{"compound": "Ti2GaN MAX phase", "method": "revTPSS", "isotropic modulus of rigidity [GPa]": 120, "E_iso [GPa]": 292, "effective isotropic Poisson ratio": 0.217, "C11 [GPa]": 326, "C12 [GPa]": 86.3, "C13 [GPa]": 106}
{"compound": "monoclinic Cu2GeS3", "space_group": "Cc", "method": "r2SCAN+D3", "isotropic modulus of rigidity [GPa]": 37.3, "E_iso [GPa]": 97.8, "effective isotropic Poisson ratio": 0.311, "C11 [GPa]": 150, "C12 [GPa]": 60.6, "C13 [GPa]": 51.5}
{"compound": "alpha-ferric oxide", "space_group": "R-3c", "method": "AM05", "isotropic modulus of rigidity [GPa]": 74.8, "E_iso [GPa]": 196, "effective isotropic Poisson ratio": 0.307, "C11 [GPa]": 278, "C12 [GPa]": 123, "C13 [GPa]": 111, "measured": "shear modulus = 92.8 GPa (hematite, isotropic mean value for mineral), Young's modulus = 200 GPa (hematite, approximate), Poisson's ratio = 0.308 (hematite, polycrystal, 298 K, ultrasonic interferometry), C11 = 355.9 GPa (single crystal, 298 K, ultrasonic)"}
{"compound": "CaGeO3 perovskite", "space_group": "Pnma", "method": "vdW-DF-cx", "isotropic modulus of rigidity [GPa]": 106, "E_iso [GPa]": 267, "effective isotropic Poisson ratio": 0.254, "C11 [GPa]": 307, "C12 [GPa]": 113, "C13 [GPa]": 108, "measured": "shear modulus = 109 GPa (perovskite, isotropic aggregate)"}
{"compound": "MgAgAs-type ErPdSb", "method": "DFT-HSE06", "isotropic modulus of rigidity [GPa]": 50.7, "E_iso [GPa]": 130, "effective isotropic Poisson ratio": 0.281, "C11 [GPa]": 157, "C12 [GPa]": 69.7, "C13 [GPa]": 69.7, "measured": "Young's modulus = 123 GPa (half-Heusler, polycrystal, PEM)"}
{"compound": "CsCl-type TmCd", "method": "RPBE", "isotropic modulus of rigidity [GPa]": 26.8, "E_iso [GPa]": 69.1, "effective isotropic Poisson ratio": 0.289, "C11 [GPa]": 72.5, "C12 [GPa]": 45.7, "C13 [GPa]": 45.7}
{"compound": "cerium rhodium arsenide (CeRhAs)", "space_group": "Pnma", "method": "optB86b-vdW", "isotropic modulus of rigidity [GPa]": 34.3, "E_iso [GPa]": 93.0, "effective isotropic Poisson ratio": 0.354, "C11 [GPa]": 92.3, "C12 [GPa]": 70.0, "C13 [GPa]": 86.3}
{"compound": "MnP-type nickel monosilicide", "space_group": "Pnma", "method": "optB86b-vdW", "isotropic modulus of rigidity [GPa]": 82.3, "E_iso [GPa]": 213, "effective isotropic Poisson ratio": 0.293, "C11 [GPa]": 272, "C12 [GPa]": 166, "C13 [GPa]": 97.0, "measured": "NiSi (Pnma): Young's modulus = 132 GPa (average for polycrystalline thin film)"}
{"compound": "rocksalt calcium telluride", "space_group": "Fm-3m", "method": "AM05", "isotropic modulus of rigidity [GPa]": 24.5, "E_iso [GPa]": 60.4, "effective isotropic Poisson ratio": 0.235, "C11 [GPa]": 86.8, "C12 [GPa]": 13.6, "C13 [GPa]": 13.6}
{"compound": "hcp scandium", "space_group": "P63/mmc", "method": "r2SCAN+rVV10", "isotropic modulus of rigidity [GPa]": 37.7, "E_iso [GPa]": 93.1, "effective isotropic Poisson ratio": 0.233, "C11 [GPa]": 111, "C12 [GPa]": 44.3, "C13 [GPa]": 21.6, "measured": "shear modulus = 29.1 GPa (CRC handbook value), Young's modulus = 74 GPa, Poisson's ratio = 0.279 (α), C11 = 98.6 GPa (single crystal, 300 K), C12 = 44.8 GPa (single crystal, 300 K), C13 = 29.5 GPa (single crystal, 300 K)"}
{"compound": "B2 YMg", "space_group": "Pm-3m", "method": "HSE06+D3", "isotropic modulus of rigidity [GPa]": 27.6, "E_iso [GPa]": 69.2, "effective isotropic Poisson ratio": 0.254, "C11 [GPa]": 62.8, "C12 [GPa]": 39.0, "C13 [GPa]": 39.0, "measured": "shear modulus = 26.8 GPa (Voigt average from measured stiffnesses), C11 = 53.3 GPa, C12 = 36.4 GPa"}
{"compound": "orthorhombic BeSiN2", "space_group": "Pna21", "method": "HSE06+D3", "isotropic modulus of rigidity [GPa]": 192, "E_iso [GPa]": 460, "effective isotropic Poisson ratio": 0.194, "C11 [GPa]": 548, "C12 [GPa]": 138, "C13 [GPa]": 89.2}
{"compound": "chalcopyrite ZnSnAs2", "space_group": "I-42d", "method": "SCAN", "isotropic modulus of rigidity [GPa]": 35.6, "E_iso [GPa]": 89.6, "effective isotropic Poisson ratio": 0.260, "C11 [GPa]": 93.3, "C12 [GPa]": 46.8, "C13 [GPa]": 46.2, "measured": "Young's modulus = 97.7 GPa"}
{"compound": "gamma-germanium nitride", "method": "HSE06+D3", "isotropic modulus of rigidity [GPa]": 192, "E_iso [GPa]": 467, "effective isotropic Poisson ratio": 0.215, "C11 [GPa]": 440, "C12 [GPa]": 189, "C13 [GPa]": 189, "measured": "shear modulus = 141 GPa (γ, spinel, nanoindentation)"}
{"compound": "cubic niobium nitride", "method": "r2SCAN+rVV10", "isotropic modulus of rigidity [GPa]": 134, "E_iso [GPa]": 354, "effective isotropic Poisson ratio": 0.322, "C11 [GPa]": 722, "C12 [GPa]": 136, "C13 [GPa]": 136, "measured": "shear modulus = 165 GPa (Voigt average of elastic constants measured by neutron scattering), Young's modulus = 400 GPa (sound velocity), Poisson's ratio = 0.26 (sound velocity), C11 = 608 GPa (295 K, neutron scattering), C12 = 134 GPa (295 K, neutron scattering)"}
{"compound": "BaV2O6·H2O", "space_group": "P212121", "method": "RPBE", "remark": "it relaxed far from the starting structure", "isotropic modulus of rigidity [GPa]": 10.8, "E_iso [GPa]": 26.2, "effective isotropic Poisson ratio": 0.209, "C11 [GPa]": 39.0, "C12 [GPa]": 12.2, "C13 [GPa]": 8.1}